Computed values

Task: estimate the WC result for AlMgIr2Y2 (Pmma) (periodic 2/2 multilayer).
Answer: DOS near EF (about ±0.4 eV) 0.645 states/eV per atom

Q: What does rVV10 give for a freestanding sheet of WSeTe (remark: doubtful)?
A: The conduction band minimum below the vacuum level is 4.01 eV.

Q: What does DFT-LDA give for a freestanding sheet of MnS2 (2L, parallel orientation, S eclipsing S)?
A: The DOS near EF (about ±0.2 eV) is 0.491 states/eV per atom, the spin polarisation near the Fermi level is -20.77 % and the largest on-site spin moment is 2.622 μB.

Q: What does PBEsol+D3(BJ) give for ZnMgSr2F8 (P4/mmm) (periodic 1/1 multilayer)?
A: The orientationally averaged effective hole mass (harmonic average) is 1.944 m_e.

Task: estimate the PET-MAD-S 1.6 (machine-learned potential) result for TaZrGe2Si2 (C2) (periodic 1/1 multilayer).
Answer: Debye temperature from elastic constants 448.6 K

Task: estimate the PET-OMat-S+D3(BJ) (machine-learned potential) result for a freestanding sheet of ordered GaSe0.5S0.5 (2L, θ = 180°, S-over-hollow registry).
Answer: bilayer E_bind per unit area 0.281 J/m²

Task: estimate the DFT-LDA result for a freestanding sheet of GeBi2Te4 (parallel bilayer, Te-on-Bi stacking).
Answer: conduction band minimum below the vacuum level 4.50 eV

As measured, Pd (Fm-3m) has a volume of 14.71 Å³/atom (diffraction).
Q: What does revPBE give for Pd (Fm-3m)?
A: The V/N is 15.6 Å³ per atom.

Q: What does DFT-LDA give for WNbS3Te (P3m1) (periodic 1/1 multilayer) (remark: doubtful)?
A: The DOS near EF (about ±0.4 eV) is 0.511 states/eV per atom.

Experimentally, GaN (P63mc) has an electronic permittivity of 5.35 (hexagonal, 298 K) and a refractive index of 2.5 (298 K).
Q: What does GGA-PBE give for wurtzite GaN (P63mc)?
A: The mean electronic dielectric constant ε∞ is 5.813 and the mean long-wavelength refractive index is 2.411.

Task: estimate the r2SCAN+D3(BJ) result for a freestanding sheet of PbI2.
Answer: conduction band minimum below the vacuum level 3.68 eV

Q: What does GGA-PBEsol give for Hg2Nb3Zr3 (R-3) (periodic 2/2 multilayer)?
A: The E_f is -0.10 eV/atom.

Q: What does PBE+D3(BJ) give for NbWSe2S2 (P-6m2) (4 + 4 superlattice)?
A: The DOS near EF (about ±0.4 eV) is 0.389 states/eV per atom.

Task: estimate the SevenNet-l3i5+D3(BJ) (machine-learned potential) result for a freestanding sheet of Bi2Se3 (2L, parallel orientation, Se eclipsing Se).
Answer: bilayer E_bind per unit area 0.204 J/m²

Q: What does PET-OMat-S+D3(BJ) (machine-learned potential) give for Ga2AsP (P-4m2) (2 + 2 superlattice)?
A: The V/N is 21.5 Å³ per atom.

Q: What does PBE+D3(BJ) give for a freestanding sheet of WSSe (bilayer, 180° twist, S on top of Se) (remark: doubtful)?
A: The conduction band minimum below the vacuum level is 3.27 eV.